Simulation summary

- ordered Mg0.25Zn0.75Sb (#7): r2SCAN+rVV10 volume per atom 25.0 Å³ per atom
- ordered Hg0.2Zn0.8Te (#160): HSE06+D3 volume per atom 28.7 Å³ per atom
- GeNi2Sc2Te (#122): r2SCAN volume per atom 17.6 Å³ per atom
- germanium selenide (#198): r2SCAN+rVV10 volume per atom 23.6 Å³ per atom; vs measured: GeSe (Pnma): volume = 22.91 Å³/atom (diffraction)
- ordered Ta0.5Nb0.5N (#187): r2SCAN volume per atom 10.8 Å³ per atom
- AcO3Ti (#140): r2SCAN volume per atom 12.8 Å³ per atom
- LiP3 (P1): r2SCAN volume per atom 20.9 Å³ per atom
- Cu3H4Li (#121): HSE06 volume per atom 8.2 Å³ per atom
- GeISbSn4 (#43): r2SCANh volume per atom 32.8 Å³ per atom
- Au2Ta (#191): r2SCAN+rVV10 volume per atom 16.9 Å³ per atom
- Tb4YN3 (P63/mmc): r2SCAN volume per atom 19.5 Å³ per atom
- InK5Se4 (#61): r2SCAN+rVV10 volume per atom 34.5 Å³ per atom
- cubic CsF3V: HSE06 volume per atom 15.8 Å³ per atom
- potassium pentavanadate (#2): r2SCAN volume per atom 15.7 Å³ per atom; vs measured: K3V5O14 (P31m): volume = 14.72 Å³/atom (100 K, diffraction)
- CaCu2K4O4 (#92): r2SCAN+U volume per atom 19.0 Å³ per atom
- Sr3Co(CN)3 (P63/m): r2SCAN volume per atom 17.6 Å³ per atom
- Cd7Cs2Se10Sn (#15): r2SCAN+rVV10 volume per atom 31.3 Å³ per atom
- CsIn2O3Rb (#198): r2SCAN volume per atom 22.1 Å³ per atom
- Mo6W (#166): r2SCAN+D4 volume per atom 15.6 Å³ per atom
- Bi4Ge2Pb5Te13 (#1): r2SCAN+rVV10 volume per atom 34.2 Å³ per atom
- ordered Hf0.5Zr0.5O2 (#51): r2SCAN volume per atom 14.2 Å³ per atom
- Hf3MgS6 (#12): r2SCAN+rVV10 volume per atom 20.3 Å³ per atom
- lanthanum orthoantimonate (#14): HSE06 volume per atom 13.7 Å³ per atom
- AuCsCuTe4V (#33): r2SCAN+rVV10 volume per atom 31.5 Å³ per atom